First-principles data

According to PET-MAD-S 1.6 (machine-learned potential), cubic AsKNaRb [F-43m, #216] (remark: without LO-TO splitting) has a highest Γ-point phonon frequency of 127 cm-1.
According to r2SCAN, orthorhombic Cd4S2Se3Zn [Imm2, #44] (remark: without LO-TO splitting) has a highest Γ-point phonon frequency of 303 cm-1.
According to r2SCAN, tetragonal AuPd2Zn3 [P4/mmm, #123] (remark: without LO-TO splitting) has a highest Γ-point phonon frequency of 198 cm-1.
According to Stillinger-Weber (force field), beta-HgS [F-43m] (-1% uniaxial strain along [001]) (remark: without LO-TO splitting) has a highest Γ-point phonon frequency of 350 cm-1. In experiments on HgS (F-43m), the highest zone-centre phonon is 177 cm⁻¹ (film, optical spectra).
At the HSE06 level, cubic HfPt7 [Fm-3m, #225] (remark: without LO-TO splitting) shows a highest Γ-point phonon frequency of 191 cm-1.
According to HSE06, TlVF6 [R-3m] (remark: without LO-TO splitting) has a highest Γ-point phonon frequency of 685 cm-1.
According to r2SCAN, monoclinic Cd2Hg3STe4 [Cm, #8] (uniaxially strained by -0.8% along [010]) (remark: without LO-TO splitting) has a highest Γ-point phonon frequency of 254 cm-1.
According to HSE06, tetragonal Ta2W [I4/mmm, #139] (remark: without LO-TO splitting) has a highest Γ-point phonon frequency of 174 cm-1.
According to PET-OMAD-S (machine-learned potential), cubic AuCa2Pt [Fm-3m, #225] (remark: without LO-TO splitting) has a highest Γ-point phonon frequency of 218 cm-1.
According to SevenNet-0 (machine-learned potential), orthorhombic Cu3Nb2 [Immm, #71] (remark: without LO-TO splitting) has a highest Γ-point phonon frequency of 217 cm-1.
At the r2SCAN level, Sn2GePb5 [Pm] (remark: without LO-TO splitting) shows a highest Γ-point phonon frequency of 170 cm-1.
According to PBEsol, Cd3Se2Te [P3m1] (remark: without LO-TO splitting) has a highest Γ-point phonon frequency of 190 cm-1.
At the r2SCAN+rVV10 level, monoclinic HfS10Ti4 [C2/m, #12] (+1.6% (001) biaxial strain, out-of-plane dimension fixed) (remark: without LO-TO splitting) shows a highest Γ-point phonon frequency of 365 cm-1.
According to HSE06, tetragonal Fe2WZr [P4/mmm, #123] (remark: doubtful; without LO-TO splitting) has a highest Γ-point phonon frequency of 233 cm-1.
According to r2SCAN, tetragonal Br5In2K3 [I4/mmm, #139] (remark: without LO-TO splitting) has a highest Γ-point phonon frequency of 137 cm-1.
At the PET-OMAD-S (machine-learned potential) level, cotunnite-type Br2Pb [Pnma, #62] (under 6 GPa) (remark: without LO-TO splitting) shows a highest Γ-point phonon frequency of 160 cm-1.
At the MACE-MPA-0 (machine-learned potential) level, alpha-SnS [Pnma] (+3% biaxial strain in the (001) plane) (remark: without LO-TO splitting) shows a highest Γ-point phonon frequency of 284 cm-1.
According to PBEsol, tetragonal LiNa3Te2 [P-4m2, #115] (remark: without LO-TO splitting) has a highest Γ-point phonon frequency of 259 cm-1.
At the SevenNet-0 (machine-learned potential) level, trigonal Al2CaCu2Sc [P-3m1, #164] (remark: without LO-TO splitting) shows a highest Γ-point phonon frequency of 299 cm-1.
According to PET-OMat-S (machine-learned potential), tetragonal CdIrRhTi [I-4m2, #119] (at the lattice parameters of TiIrRhIn) (remark: without LO-TO splitting) has a highest Γ-point phonon frequency of 217 cm-1.
According to PBEsol, trigonal Ga2GePd2 [P-3m1, #164] (remark: without LO-TO splitting) has a highest Γ-point phonon frequency of 220 cm-1.
According to PBEsol, HfZrC [P3m1] (remark: without LO-TO splitting) has a highest Γ-point phonon frequency of 572 cm-1.
According to PET-OMAD-S (machine-learned potential), monoclinic BaMgSn2Te4 [P2/m, #10] (remark: without LO-TO splitting) has a highest Γ-point phonon frequency of 150 cm-1.
At the PBEsol level, orthorhombic GeSiTi2 [Cmmm, #65] (remark: without LO-TO splitting) shows a highest Γ-point phonon frequency of 364 cm-1.
At the HSE06 level, monoclinic Al3Ga3InP4Sb3 [Cm, #8] ((001) in-plane biaxial strain of +3%) (remark: without LO-TO splitting) shows a highest Γ-point phonon frequency of 402 cm-1.
According to LDA, rhombohedral BBa2ClN2 [R-3m, #166] (remark: without LO-TO splitting) has a highest Γ-point phonon frequency of 1761 cm-1.
According to PET-OMat-S (machine-learned potential), tetragonal Hf4N4Sc [I4/m, #87] (remark: without LO-TO splitting) has a highest Γ-point phonon frequency of 545 cm-1.
According to r2SCAN, Rb2BaThS4 [P2/m] (on the lattice of Rb2BaThSe4) (remark: without LO-TO splitting) has a highest Γ-point phonon frequency of 264 cm-1.
According to PET-OMat-S (machine-learned potential), trigonal Br6IrK2Li [P-3m1, #164] (remark: without LO-TO splitting) has a highest Γ-point phonon frequency of 244 cm-1.
According to WC, tetragonal AuClRb2 [P4/mmm, #123] (remark: without LO-TO splitting) has a highest Γ-point phonon frequency of 114 cm-1.
At the PET-OMat-S (machine-learned potential) level, cubic NbTi2Zn [Fm-3m, #225] (remark: without LO-TO splitting) shows a highest Γ-point phonon frequency of 230 cm-1.
At the PBEsol level, Sr2PdPtAs2 [Pc] (remark: without LO-TO splitting) shows a highest Γ-point phonon frequency of 223 cm-1.